First-principles data

| Formula | Symmetry | System | Theory | Result | experimental value |
|---|---|---|---|---|---|
| trigonal strontium ruthenium osmium oxide SrRuOsO₆ | No. 149 | N_O, 16.7% N doping | r²SCAN | length of lattice vector a 5.287 angstrom; c-axis length 5.254 angstrom; average distance from the dopant site to its 2 nearest neighbors 1.839 angstrom; relative variation of the volume per atom 0.127 % | - |
| cubic SrTiO3 | Pm-3m | Lu substituting for Ti, 1 in 8 | r²SCAN | length of lattice vector a 3.952 angstrom; average distance from the dopant site to its 6 nearest neighbors 2.090 angstrom; relative variation of the volume per atom 3.493 % | - |
| full-Heusler Co₂MnGa | - | W_Mn, 1 out of 8 | GGA-PBEsol | length of lattice vector a 5.664 angstrom; average distance from the dopant site to its 8 nearest neighbors 2.448 angstrom; relative variation of the volume per atom 1.643 % | - |
| Ta₂GaC MAX phase | No. 194 | Sn_Ta, 1 out of 16 | r²SCAN | length of lattice vector a 3.113 angstrom; c-axis length 13.71 angstrom; average distance from the dopant site to its 3 nearest neighbors 2.586 angstrom; relative variation of the volume per atom 1.452 % | - |
| trigonal As2 Cl9 Cs3 | No. 164 | - | HSE | length of lattice vector a 7.583 angstrom; c-axis length 9.112 angstrom | - |
| tetragonal Cl4 Cs2 O2 Ru1 | No. 139 | - | HSE | length of lattice vector a 7.458 angstrom; c-axis length 9.943 angstrom; mass density 3.246 g/cm^3; average nearest-neighbor distance 2.439 angstrom; min. internuclear distance 1.693 angstrom | - |
| hexagonal intermetallic TaCo | No. 194 | - | r²SCAN | length of lattice vector a 4.981 angstrom; c-axis length 7.731 angstrom; mass density 14.39 g/cm^3; average nearest-neighbor distance 2.502 angstrom; min. internuclear distance 2.328 angstrom | - |
| orthorhombic intermetallic Ni₅Sn | No. 65 | - | GGA-PBEsol | length of lattice vector a 3.655 angstrom; b 10.62 angstrom; c-axis length 3.626 angstrom; mass density 9.730 g/cm^3; average nearest-neighbor distance 2.478 angstrom; min. internuclear distance 2.430 angstrom | - |
| tetragonal Pb5 Se2 Te3 | No. 139 | - | r²SCAN | length of lattice vector a 4.533 angstrom; c-axis length 31.92 angstrom; mass density 7.982 g/cm^3; average nearest-neighbor distance 3.120 angstrom; min. internuclear distance 3.039 angstrom | - |
| 2H β-gallium selenide | - | Ni_Se, 1 out of 16 | r2SCAN+rVV10 | length of lattice vector a 3.734 angstrom; c-axis length 15.78 angstrom; average distance from the dopant site to its 3 nearest neighbors 2.366 angstrom; relative variation of the volume per atom -3.556 % | - |
| Pt3Cu4 | R3 | Zn substituting for Pt, 16.7% Zn | r²SCAN | length of lattice vector a 6.979 angstrom; c-axis length 6.518 angstrom; average distance from the dopant site to its 12 nearest neighbors 2.639 angstrom; relative variation of the volume per atom -1.474 % | - |
| monoclinic intermetallic Sr₂Bi₃ | No. 12 | Ag_Bi (9-fold site), 1 out of 15 | r²SCAN | length of lattice vector a 9.100 angstrom; b 9.679 angstrom; c-axis length 4.626 angstrom; average distance from the dopant site to its 9 nearest neighbors 3.300 angstrom; relative variation of the volume per atom -1.365 % | - |
| monoclinic intermetallic Au₈Al | No. 12 | - | GGA-PBEsol | length of lattice vector a 9.613 angstrom; b 8.791 angstrom; c-axis length 3.896 angstrom | - |
| Ga3AlAs3Sb | R3m | Se substituting for As (site 2 of 3), 1 in 12 | r²SCAN | length of lattice vector a 4.122 angstrom; average distance from the dopant site to its 4 nearest neighbors 2.605 angstrom; relative variation of the volume per atom 1.225 % | - |
| monoclinic C1 Mn2 Sc1 Si2 Y1 | No. 8 | Ni_Mn (site 1 of 2), 1 out of 8 | r²SCAN | length of lattice vector a 10.43 angstrom; b 3.746 angstrom; c-axis length 6.739 angstrom; average distance from the dopant atom to the nearest neighboring atom 1.864 angstrom; relative variation of the volume per atom -0.467 % | - |
| monoclinic scandium copper tin sulfide ScCuSnS₃ | No. 11 | - | r²SCAN | length of lattice vector a 3.849 angstrom; b 9.770 angstrom; c-axis length 6.661 angstrom | - |
| tetragonal barium gold aluminum silicide Ba₂Au₂Al₆Si₃ | No. 107 | Fe_Al (next to 1 Al and 4 Au), 1 out of 12 | r²SCAN | length of lattice vector a 4.436 angstrom; c-axis length 27.35 angstrom; average distance from the dopant site to its 5 nearest neighbors 2.663 angstrom; relative variation of the volume per atom -0.337 % | - |
| monoclinic Mo1 Se3 Te5 W3 | No. 8 | Cr_W (site 2 of 3), 1 out of 6 | r2SCAN+rVV10 | length of lattice vector a 28.42 angstrom; b 3.441 angstrom; c-axis length 5.956 angstrom; average distance from the dopant site to its 6 nearest neighbors 2.583 angstrom; relative variation of the volume per atom -0.684 % | - |
| CsRbAg6Te4 | C2/m | - | HSE | length of lattice vector a 18.04 angstrom; b 6.154 angstrom; c-axis length 10.66 angstrom; mass density 4.779 g/cm^3; average nearest-neighbor distance 2.873 angstrom; cell angle beta (conventional cell) 126.1 deg | - |
| rhombohedral Ga4 N3 P1 | No. 160 | - | r²SCAN | length of lattice vector a 3.335 angstrom; c-axis length 33.23 angstrom | - |
| monoclinic Al5 As2 Ga2 P5 | No. 8 | - | r²SCAN | length of lattice vector a 17.03 angstrom; b 3.913 angstrom; c-axis length 9.574 angstrom; cell angle beta (conventional cell) 111.9 deg | - |
| monoclinic Mo2 S1 Se2 Te1 | No. 8 | Bi_Te (site 2 of 2), 1 out of 4 | r2SCAN+D3(BJ) | length of lattice vector a 27.29 angstrom; b 3.308 angstrom; c-axis length 5.757 angstrom; average distance from the dopant site to its 3 nearest neighbors 2.859 angstrom; relative variation of the volume per atom 0.118 % | - |
| rhombohedral intermetallic Ru₂CoCu₄Al | No. 160 | Mn_Ru (next to 3 Al, 1 Co, 7 Cu and 3 Ru), 1 out of 8 | r²SCAN | length of lattice vector a 4.127 angstrom; c-axis length 20.18 angstrom; average distance from the dopant site to its 14 nearest neighbors 2.706 angstrom; relative variation of the volume per atom 0.171 % | - |
| Mo1 S3 Se1 W1 | - | isolated sheet | GGA-PBEsol | length of lattice vector a 3.177 angstrom; b 5.493 angstrom; z_max − z_min of the atomic positions 3.275 angstrom | - |
| L12 Ni₃In | - | Bi_In, 1 out of 8 | GGA-PBEsol | length of lattice vector a 3.693 angstrom; average distance from the dopant site to its 12 nearest neighbors 2.636 angstrom; relative variation of the volume per atom 0.815 % | - |
| Mn2Pd4SnSb | R-3m | - | r²SCAN | length of lattice vector a 4.533 angstrom; c-axis length 22.22 angstrom | - |
| half-Heusler GdNiSb | - | Hf_Gd, 1 out of 8 | GGA-PBEsol | length of lattice vector a 6.273 angstrom; average distance from the dopant site to its 4 nearest neighbors 2.574 angstrom; relative variation of the volume per atom -1.715 % | - |
| tetragonal Na6 O9 S2 | No. 139 | - | HSE | length of lattice vector a 6.827 angstrom; c-axis length 9.655 angstrom | - |
| 4H-germanium | No. 194 | Li_Ge (site 2 of 2), 12.5% Li doping | r²SCAN | length of lattice vector a 3.892 angstrom; c-axis length 14.46 angstrom; average distance from the dopant site to its 4 nearest neighbors 2.763 angstrom; relative variation of the volume per atom 3.977 % | - |
| δ-hafnium nitride | - | Al_Hf, 1 out of 16 | GGA-PBEsol | length of lattice vector a 4.471 angstrom; average distance from the dopant site to its 6 nearest neighbors 2.117 angstrom; relative variation of the volume per atom -1.303 % | - |
| hexagonal intermetallic GdCd₃ | No. 194 | - | GGA-PBEsol | length of lattice vector a 6.563 angstrom; c-axis length 4.899 angstrom; mass density 8.986 g/cm^3; average nearest-neighbor distance 3.075 angstrom; mean interatomic distance between gadolinium and its 12 nearest neighbouring atoms 3.212 angstrom | a = 6.623, c = 4.933 Å (powder X-ray diffraction) |
| orthorhombic intermetallic CaMg₄Ir | No. 51 | - | r²SCAN | length of lattice vector a 8.683 angstrom; b 4.247 angstrom; c-axis length 7.507 angstrom | - |